DFT results

crystal  symmetry  system  lab value  theory  remark  result
In8Se3  R-3m  -  -  rev-vdW-DF2  -  energy of formation -0.23 eV per atom
Mn7Ru  I4/mmm  with the lattice vectors of V7Ru  -  PBEsol  -  net moment 1.26 μB per atom
LuPO4  I41/amd  on the lattice of LuSbO4  -  DD-PBE0  -  onset of strong absorption (10 per μm) 8.086 eV; reflectance at 589 nm 6.477 %; refractive index at 589 nm 1.683; extinction coefficient at 589 nm 0.000; refractive index at 193 nm 1.887; extinction coefficient at 193 nm 0.000
Na2MnF6  C2/m  with the lattice vectors of Ag2MnF6  -  r2SCAN  -  net moment 0.33 μB per atom
Cs4AsI  Imma  -  -  optPBE-vdW  doubtful: it includes the strain energy of another functional's geometry  energy relative to the R-3m order -5.638 meV/atom
Ta3HfO8  P2/c  -  -  r2SCAN  doubtful: the cells may differ in a second way, such as a distortion that only some of them made, so their differences needn't come from the stated change  density of states within about 0.4 eV of the Fermi level 0.535 states/eV per atom
Ba2UCrO6  Fm-3m  -  a = 8.297 Å (experimental value quoted from Galasso)  PBEsol  -  density 7.844 g/cm³; mean distance to the nearest neighbour 2.184 Å; lattice constant a 8.240 Å; mean distance from the Cr site to its 4 nearest neighbours 1.982 Å
AsSbSeTe2  C2  P = 2 GPa  -  LDA  -  volume 26.4 Å³ per atom
HfRhGa  Pnma  -  -  PBEsol  -  calculated band gap 0.00 eV
Sr2HfMoO6  Fm-3m  -  -  HSE06  -  calculated band gap 0.00 eV
Ni5Cu7  P3m1  (0001) plane strained biaxially by -1.2%  -  PBEsol  -  density of states within about 0.4 eV of the Fermi level 0.928 states/eV per atom; spin polarisation near the Fermi level -32.13 %; largest spin moment on one atom 0.438 μB; energy relative to the unstrained cell 4.258 meV/atom; mean in-plane stress, positive in tension -5.037 GPa
Ti2V3Cu  R-3m  -  -  TM  -  density of states within about 0.2 eV of the Fermi level 1.131 states/eV per atom
Ti3Nb3C4  P3m1  -  -  HSE06  -  energy of formation -0.68 eV per atom
BaAl4Se7  C2/c  -  BaAl4Se7 (Pc): volume = 25.32 Å³/atom (93 K, diffraction)  MACE-MPA-0 (machine-learned potential)  -  volume 29.6 Å³ per atom
Ti2Au3  Cmcm  -  -  PET-OMat-S (machine-learned potential)  -  bulk modulus 140 GPa
Fe2S3 (iron(III) sulfide)  C2/m  -  -  HSE06  doubtful: the cell isn't fully relaxed  calculated band gap 0.00 eV
monoclinic ZrO2  P21/c  -3% uniaxial strain along [001]  unstrained ZrO2 (P21/c): volume = 11.70 Å³/atom (diffraction)  PBEsol  -  volume 11.4 Å³ per atom
Na2AuGaF6  C2/m  -  -  LDA  -  volume 12.9 Å³ per atom
CdSbTe2Cl  C2/m  -  -  PBEsol  -  energy of formation -0.40 eV per atom
CoMn3  P4/nmm  -  -  PBEsol  doubtful  density of states within about 0.2 eV of the Fermi level 1.352 states/eV per atom; spin polarisation near the Fermi level -13.88 %; shear modulus (Hill average) 147.1 GPa; Young's modulus (Hill average) 367.0 GPa; elastic constant C11 501.1 GPa; elastic constant C12 63.23 GPa
Ag8Ni  I4/mmm  -  -  SevenNet-l3i5 (machine-learned potential)  -  shear modulus (Hill average) 29.64 GPa; Young's modulus (Hill average) 81.35 GPa; elastic constant C11 154.7 GPa; elastic constant C12 69.03 GPa; elastic constant C13 95.20 GPa; elastic constant C33 129.3 GPa
Hf2TiW3C2  P3m1  -  -  PET-OMat-S (machine-learned potential)  -  volume 15.0 Å³ per atom
CaNaAuGeS4  C2  (010) plane strained biaxially by -1.5%  -  mBEEF  -  mean electron mass 0.63 electron masses
Ni8AuInSn2  P3m1  P = 4 GPa  -  r2SCAN  -  volume 13.1 Å³ per atom
BiNbO4 (bismuth niobate)  Cmc21  uniaxial strain ∥ [010]: +1%  -  r2SCAN  doubtful: the result may have an error that comes from the set-up or the analysis  mean electron mass 0.97 electron masses
BaMo2O4  Imma  -  -  HSE06  -  largest spin moment on one atom 2.320 μB
ordered K2LiAl0.5Ga0.5P2  I222  -  -  HSE06  -  volume 23.1 Å³ per atom
monoclinic Cu2SiS3  -  -  -  r2SCAN  -  volume 17.4 Å³ per atom
Co6LiZnGa4  I4/mmm  (100) plane strained biaxially by +0.5%  -  r2SCAN  -  density of states within about 0.4 eV of the Fermi level 0.652 states/eV per atom; energy relative to the unstrained cell 0.639 meV/atom; mean in-plane stress, positive in tension 1.748 GPa
Ga2SnSi3O11  P1  -  -  MACE-MPA-0+D3(BJ) (machine-learned potential)  -  bulk modulus 50 GPa
ordered Hf0.5Zr0.5Se5  Amm2  (001) plane strained biaxially by -1.2%  -  rVV10  -  volume 26.5 Å³ per atom
Ir7Mn2  P-31m  -  -  HSE06  not the ground state  net moment 0.76 μB per atom